When Al2Ni2Co [I4/mmm] is calculated with GGA-PBE, the a-axis lattice constant is 2.830 angstrom, the lattice constant c is 14.54 angstrom, the crystal density is 6.570 g/cm³ and the average nearest-neighbor distance ⟨d_NN⟩ is 2.451 angstrom. When TiCrC2 [R-3m] (-3.6% uniaxial strain along [0001]) is calculated with GGA-PBEsol, the a-axis lattice constant is 2.957 angstrom, the lattice constant c is 13.90 angstrom, the crystal density is 5.860 g/cm³, the average nearest-neighbor distance ⟨d_NN⟩ is 2.046 angstrom, the shortest Ti nearest-neighbour distance is 2.100 angstrom and the largest Ti–ligand distance in the first coordination shell is 2.100 angstrom. We ran r2SCAN meta-GGA on Ti2ZrHfSi4 [Pmmm] (at 20 GPa) and found that its a-axis lattice constant is 3.655 angstrom, its unit-cell parameter b is 4.155 angstrom, its lattice constant c is 7.469 angstrom, its crystal density is 6.993 g/cm³, its average nearest-neighbor distance ⟨d_NN⟩ is 2.577 angstrom and its shortest Ti nearest-neighbour distance is 2.541 angstrom. When WMoRu6 [P-6m2] is calculated with GGA-PBE, the a-axis lattice constant is 5.499 angstrom, the lattice constant c is 4.361 angstrom, the crystal density is 12.89 g/cm³, the average nearest-neighbor distance ⟨d_NN⟩ is 2.697 angstrom, the shortest Ru nearest-neighbour distance is 2.696 angstrom and the largest Ru–ligand distance in the first coordination shell is 2.757 angstrom. We ran PBE+D3(BJ) on PtTe2 [P-3m1] and found that its a-axis lattice constant is 4.048 angstrom, its lattice constant c is 5.052 angstrom, its crystal density is 10.43 g/cm³ and its average nearest-neighbor distance ⟨d_NN⟩ is 2.701 angstrom. In the lab, PtTe2 (P-3m1) shows a = 4.025, c = 5.224 Å (trigonal 1T (CdI2 type), single crystal, X-ray diffraction) and a density of 9.8 g/cm³ (CdI2 type, single crystal, slightly Pt-deficient, trace S, hydrostatic weighing). When Li8GeO6 [P63cm] (+1.5% uniaxial strain along [1-100]) is calculated with DFT-LDA, the a-axis lattice constant is 5.441 angstrom, the lattice constant c is 10.47 angstrom, the crystal density is 2.799 g/cm³, the average nearest-neighbor distance ⟨d_NN⟩ is 1.852 angstrom, the shortest O nearest-neighbour distance is 1.744 angstrom and the largest O–ligand distance in the first coordination shell is 2.207 angstrom. As measured, unstrained Li8GeO6 (P63cm) has a = 5.501, c = 10.722 Å (diffraction). We ran GGA-PBE on NbPbAsO6 [P312] and found that its a-axis lattice constant is 5.212 angstrom, its lattice constant c is 5.416 angstrom, its crystal density is 6.138 g/cm³ and its average nearest-neighbor distance ⟨d_NN⟩ is 1.970 angstrom. We ran GGA-PBE on Mn2BiSbO6 [Cm] and found that its a-axis lattice constant is 5.763 angstrom, its unit-cell parameter b is 5.628 angstrom, its lattice constant c is 8.073 angstrom, its crystal density is 6.812 g/cm³, its average nearest-neighbor distance ⟨d_NN⟩ is 2.001 angstrom and its β angle of the conventional unit cell is 92.41 °. When an isolated sheet of W2S3Se is calculated with GGA-PBE, the a-axis lattice constant is 3.220 angstrom, the unit-cell parameter b is 5.571 angstrom, the average nearest-neighbor distance ⟨d_NN⟩ is 2.438 angstrom, the height difference Δz between the highest and lowest atoms is 3.303 angstrom, the shortest S nearest-neighbour distance is 2.412 angstrom and the largest S–ligand distance in the first coordination shell is 2.427 angstrom. We ran GGA-PBEsol on CuAgPd2 [Fm-3m] and found that its a-axis lattice constant is 6.130 angstrom, its crystal density is 11.08 g/cm³ and its average nearest-neighbor distance ⟨d_NN⟩ is 2.654 angstrom. We ran r2SCAN meta-GGA on Cu4Ag [C2/m] (+2% biaxial strain in the (100) plane) and found that its a-axis lattice constant is 9.056 angstrom, its unit-cell parameter b is 2.734 angstrom, its lattice constant c is 6.577 angstrom, its crystal density is 9.413 g/cm³, its average nearest-neighbor distance ⟨d_NN⟩ is 2.517 angstrom and its shortest Ag nearest-neighbour distance is 2.667 angstrom. When Cu2Ag5In3 [Pm] (at 3 GPa) is calculated with GGA-PBE, the a-axis lattice constant is 6.615 angstrom, the unit-cell parameter b is 3.054 angstrom, the lattice constant c is 9.315 angstrom, the crystal density is 9.112 g/cm³, the average nearest-neighbor distance ⟨d_NN⟩ is 2.737 angstrom and the shortest Cu nearest-neighbour distance is 2.658 angstrom. We ran r2SCAN meta-GGA on MoWN2 [Pmm2] (-2% uniaxial strain along [100]) and found that its a-axis lattice constant is 2.802 angstrom, its unit-cell parameter b is 2.889 angstrom, its lattice constant c is 4.982 angstrom, its crystal density is 12.68 g/cm³, its average nearest-neighbor distance ⟨d_NN⟩ is 2.168 angstrom and its shortest N nearest-neighbour distance is 2.158 angstrom. When Sn2GeSiO8 [Cmm2] (-1% biaxial strain in the (001) plane) is calculated with GGA-PBE, the a-axis lattice constant is 6.421 angstrom, the unit-cell parameter b is 6.437 angstrom, the lattice constant c is 6.105 angstrom, the crystal density is 6.135 g/cm³, the average nearest-neighbor distance ⟨d_NN⟩ is 1.885 angstrom and the shortest O nearest-neighbour distance is 1.815 angstrom. When Zr2S3Te [Pmn21] (-1% biaxial strain in the (010) plane) is calculated with rev-vdW-DF2, the a-axis lattice constant is 3.559 angstrom, the unit-cell parameter b is 13.14 angstrom, the lattice constant c is 6.217 angstrom, the crystal density is 4.639 g/cm³, the average nearest-neighbor distance ⟨d_NN⟩ is 2.577 angstrom and the shortest Te nearest-neighbour distance is 2.865 angstrom. When 1T'-TaTe2 (-1.5% uniaxial strain along [100]) is calculated with PBE+D3(BJ), the a-axis lattice constant is 14.28 angstrom, the unit-cell parameter b is 3.622 angstrom, the lattice constant c is 9.256 angstrom, the crystal density is 9.651 g/cm³, the average nearest-neighbor distance ⟨d_NN⟩ is 2.737 angstrom and the shortest Ta nearest-neighbour distance is 2.670 angstrom. In the lab, TaTe2 (C2/m) shows a = 14.76, b = 3.63, c = 9.32 Å (X-ray diffraction at room temperature, on the paper's own axes). In the lab, unstrained TaTe2 (monoclinic, C2/m) shows a density of 9.4 g/cm³ (298 K).